DFT results

SrCaSi (space group Pnma, no. 62)
functional: HSE06
calculated electronic band gap: 0.85 eV

GdCoP2 (space group P4/nmm)
functional: r²SCAN
calculated electronic band gap: 0.00 eV

Rh2Ga9 (space group Pc, no. 7)
functional: r²SCAN
calculated electronic band gap: 0.00 eV
measured: band gap 0 eV (a metal, no gap)

CdAl2Te4 (space group I-42m, no. 121)
functional: HSE06+D3
calculated electronic band gap: 2.21 eV

Th3WN6 (space group R-3m, no. 166)
functional: HSE06
calculated electronic band gap: 0.00 eV

PdPtSi (space group C2/m)
functional: r²SCAN
calculated electronic band gap: 0.00 eV

AgRhO2 (space group P6_3/mmc, no. 194)
functional: HSE06
calculated electronic band gap: 2.15 eV
measured: AgRhO2 (R-3m): band gap 1.7 eV (powder, diffuse reflectance)

YCdSn (space group Pnma, no. 62)
functional: PBEsol
calculated electronic band gap: 0.00 eV